[r2SCAN+rVV10] Br5Fr4Rb (Immm): principal component of the electric field gradient at the rubidium site = -1.89 ×10²¹ V/m², asymmetry parameter of the electric field gradient at Rb = 0.79, absolute value of eQV_zz/h at the rubidium nucleus = 6.09 MHz, frequency of the uppermost Rb NQR line = 3.35 MHz
[r2SCAN+U+rVV10] NiO4Te (Imma): principal component of the electric field gradient at the nickel site = 8.64 ×10²¹ V/m², asymmetry parameter of the electric field gradient at Ni = 0.15, absolute value of eQV_zz/h at the nickel nucleus = 33.8 MHz, frequency of the uppermost Ni NQR line = 17.0 MHz, principal component of the electric field gradient at the tellurium site = -18.1 ×10²¹ V/m², asymmetry parameter of the electric field gradient at Te = 0.72
[r2SCAN+rVV10] Rb2NaGaAs2 (Ibam): principal component of the electric field gradient at the rubidium site = -3.31 ×10²¹ V/m², asymmetry parameter of the electric field gradient at Rb = 0.09, absolute value of eQV_zz/h at the rubidium nucleus = 10.7 MHz, frequency of the uppermost Rb NQR line = 5.34 MHz, principal component of the electric field gradient at the sodium site = 1.17 ×10²¹ V/m², asymmetry parameter of the electric field gradient at Na = 0.22
[r2SCAN] hcp zinc metal: principal component of the electric field gradient at the zinc site = 4.07 ×10²¹ V/m², asymmetry parameter of the electric field gradient at Zn = 0.00, absolute value of eQV_zz/h at the zinc nucleus = 12.0 MHz, frequency of the uppermost Zn NQR line = 3.60 MHz [lab value: quadrupole coupling 12.34 MHz (for Zn, for ⁶⁷Zn, at 4.2 K, by Mössbauer spectroscopy, on a polycrystal)]
[r2SCAN+rVV10] C18H6Ag2N14 (P21/c): principal component of the electric field gradient at the silver site = -11.2 ×10²¹ V/m², asymmetry parameter of the electric field gradient at Ag = 0.75
[r2SCAN+U] CrMn3O24P6Te2 (P1): principal component of the electric field gradient at the chromium site = 3.46 ×10²¹ V/m², asymmetry parameter of the electric field gradient at Cr = 0.99, absolute value of eQV_zz/h at the chromium nucleus = 12.5 MHz, frequency of the uppermost Cr NQR line = 7.22 MHz
[r2SCAN+U+rVV10] CrI6KRb2 (R-3): principal component of the electric field gradient at the rubidium site = 1.77 ×10²¹ V/m², asymmetry parameter of the electric field gradient at Rb = 0.00, absolute value of eQV_zz/h at the rubidium nucleus = 5.70 MHz, frequency of the uppermost Rb NQR line = 2.85 MHz, principal component of the electric field gradient at the potassium site = 0.73 ×10²¹ V/m², asymmetry parameter of the electric field gradient at K = 0.00
[r2SCAN] Au2MgRh (I4/mmm): principal component of the electric field gradient at the magnesium site = 0.55 ×10²¹ V/m², asymmetry parameter of the electric field gradient at Mg = 0.00, absolute value of eQV_zz/h at the magnesium nucleus = 2.67 MHz, frequency of the uppermost Mg NQR line = 0.800 MHz, principal component of the electric field gradient at the rhodium site = -3.67 ×10²¹ V/m², asymmetry parameter of the electric field gradient at Rh = 0.00